{"formula": "titanium copper oxide Ti4CuO2", "sg": "Cmcm", "case": "(1 3 0) slab", "xc": "r²SCAN", "WF [eV]": 3.54}
{"formula": "Li4RhIn intermetallic", "sg": "P21/m", "xc": "r²SCAN", "bulk modulus [GPa]": 44}
{"formula": "CaAcTl2 intermetallic", "sg": "Fm-3m", "xc": "r²SCAN", "density ρ [g cm⁻³]": 8.67, "E_compound − E_competing phases [meV atom⁻¹]": 2, "E_coh per atom [eV per atom]": 2.96, "DOS(EF) [per eV per atom]": 0.73}
{"formula": "Ni (nickel)", "lab value": "density 8.9 g/cm³ (fcc, 298 K), cohesive energy 429.7 kJ/mol (fcc, heat of sublimation)", "xc": "r²SCAN", "density ρ [g cm⁻³]": 9.26, "E_compound − E_competing phases [meV atom⁻¹]": 0, "E_coh per atom [eV per atom]": 4.65, "DOS(EF) [per eV per atom]": 1.18}
{"formula": "tetragonal GeS2", "sg": "I-42d", "lab value": "GeS2 (amorphous): optical gap 3.15 eV", "xc": "HSE06", "calculated band gap Eg [eV]": 3.55}
{"formula": "O40S8Sn7Ti", "sg": "P-1", "xc": "r²SCANh", "calculated Eg^SOC [eV]": 4.42, "density ρ [g cm⁻³]": 4.05, "E_compound − E_competing phases [meV atom⁻¹]": 24}
{"formula": "AgBi3S5", "sg": "C2/m", "lab value": "volume 24.56 Å³/atom (293 K, diffraction)", "xc": "HSE06", "volume [Å³ per atom]": 25.2}
{"formula": "gold antimonide AuSb", "sg": "Fm-3m", "case": "(2 1 0) slab", "xc": "r²SCAN+rVV10", "surface energy [J m⁻²]": 0.77}